Calculated properties

trigonal ditantalum nitride (Ta₂N) (P-31m)
functional: LDA
DOS within ~0.4 eV of E_F: 0.358 states/eV per atom

orthorhombic Ag₃Sb(100) surface (Pmmn), film thickness 7.4 Å
functional: PBEsol+D3
work function φ: 4.68 eV

trigonal MoSSe (P-3m1), sheet, 3 monolayers
functional: PBE+D3(BJ)
average nearest-neighbour interatomic distance: 2.446 Å
thickness between the outermost atoms: 15.71 Å
average spacing between adjacent layers: 6.232 Å

rock salt zirconium nitride(001) surface, film thickness 6.8 Å
functional: PBE
DOS within ~0.2 eV of E_F: 0.314 states/eV per atom

tetragonal Ni₂CdO₄ (I4₁/a)
functional: PBEsol+U
highest spin magnetic moment among all atomic sites: 1.099 μ_B

tetragonal calcium tungstate (CaWO₄) (I4₁/a)
functional: PET-OMat-S (machine-learned potential)
bulk elastic modulus: 73 GPa
experimental value: bulk modulus 80.54 GPa (tetragonal, 293 K, Hill average of measured adiabatic single-crystal elastic constants)

Ba2Sr2MoRuO8 (Amm2)
functional: PET-OMat-S (machine-learned potential)
highest Γ-point phonon frequency of the simulation cell: 659.9 cm-1
energy relative to the composition-weighted average of BaSrRuO₄ and BaSrMoO₄ in their I4mm forms: -7.345 meV/atom

rhombohedral Sb₂STe₂ (R3m)
functional: PBEsol+D3(BJ)
hole effective mass (harmonic mean over directions): 0.173 m0

trigonal titanium dioxide (TiO₂) (P3₂21)
functional: r2SCAN
ΔH_f: -3.22 eV/atom
experimental value: TiO2 (phase not stated): formation enthalpy -938.7 kJ/mol, or -3.243 eV/atom (298 K)

Sn₃SSe₃Te₂, As_Se (site 3 of 3) in a sheet, doped with 16.7% arsenic
functional: PBEsol
remark: doubtful: the k-mesh, or the interpolation on it, may be too coarse
work function φ: 5.43 eV

rhombohedral cesium dichloroiodide (CsICl₂) (R-3m), Se_I, 1/8 substitution
functional: PBE0
remark: doubtful
calculated widest gap in the density of states around E_F: 1.962 eV

cubic AgSe(110) surface (F-43m), film thickness 8.4 Å
functional: PBE
average nearest-neighbour interatomic distance: 2.513 Å
slab thickness d between the centres of the outermost atoms: 6.692 Å
smallest interatomic separation: 2.500 Å

Sn₂ZrPtS₄Se₄, sheet
functional: LDA
electron affinity (EA): 5.54 eV

monoclinic Mg₂CdHgTe₄ (Pm), V_Mg⁰ (site 2 of 2), supercell size: 32 atoms, reference: pure elements
functional: MS2
remark: doubtful: it includes the strain energy of another functional's geometry
ΔE_f: 4.00 eV

Ba2SnTiO6 (Fm-3m), Hf substituting for Sn, 1 in 4
functional: PET-OMat-S (machine-learned potential)
substitution energy E_sub: -5.93 eV

diamond cubic tin(111) surface, 11.3 Å film with H-terminated surfaces
functional: PBEsol
surface energy referenced to the bulk and molecular H₂: 0.395 J/m²

monoclinic Bi₂Sb₂SSe₅ (C2/m)
functional: rVV10
remark: doubtful: it includes the strain energy of another functional's geometry
ΔH_f: -0.31 eV/atom

BaPbSSe (R3m), K substituting for Ba, 1 in 7
functional: MACE-MPA-0 (machine-learned potential)
substitution energy E_sub: 1.66 eV

rhombohedral zinc metastannate (ZnSnO₃) (R32), Ag_Zn, doped with 25% silver
functional: PBE
total magnetic moment per cell: 1 μ_B
highest spin magnetic moment among all atomic sites: 0.382 μ_B

orthorhombic lanthanum scandate(001) surface (Pnma), film thickness 8.5 Å
functional: PBE
electron affinity (EA): 2.00 eV

CuPt-ordered In₂AsSb(11-20) surface, film thickness 4.5 Å
functional: PBEsol
electron affinity (EA): 3.71 eV

rhombohedral BaTiO3 (R3m), La substituting for Ba, 25% La
functional: PBEsol
remark: doubtful
total magnetic moment per cell: 0.245 μ_B
highest spin magnetic moment among all atomic sites: 0.054 μ_B

rhombohedral InAlPSb(11-20) surface (R3m), film thickness 4.3 Å
functional: r2SCAN
specific surface energy: 0.53 J/m²

D022 tantalum trialuminide, Zn_Al (site 1 of 2), doped with 3.7% zinc
functional: PBE
DOS within ~0.4 eV of E_F: 0.194 states/eV per atom

β-manganese dioxide
functional: PBEsol
DOS within ~0.4 eV of E_F: 0.267 states/eV per atom
highest spin magnetic moment among all atomic sites: 2.136 μ_B
experimental value: ordered moment 2.34 μB (rutile, for Mn, neutron scattering)

D0a NbNi₃
functional: LDA
DOS within ~0.2 eV of E_F: 0.672 states/eV per atom

orthorhombic CoNiB₂ (Pmc2₁)
functional: PBE
ΔH_f: -0.31 eV/atom

orthorhombic Pb₂GeSiO₈ (Pmmm)
functional: MACE-MPA-0 (machine-learned potential)
highest Γ-point phonon frequency of the simulation cell: 722.5 cm-1

Mo4Te5Se3, sheet
functional: Stillinger-Weber (force field)
remark: doubtful: the cell and its end members may not have kept one structure
mixing enthalpy ΔH_mix with respect to MoSe₂ and MoTe₂ in the same 2D structure: 20.24 meV/atom

cubic BaReO₃ (Pm-3m), Bi_Re, doped with 14.3% bismuth
functional: WC
DOS within ~0.4 eV of E_F: 0.458 states/eV per atom

TaMoS4 (C2/m), sheet, 1 layer
functional: PBE+D3(BJ)
ΔH_f: -0.99 eV/atom

gallium(II) sulfide (GaS), Ga_S⁰ in a sheet, 36-atom supercell
functional: r²SCAN+rVV10
calculated widest gap in the density of states around E_F: 1.008 eV
calculated HOMO-LUMO gap: 0.000 eV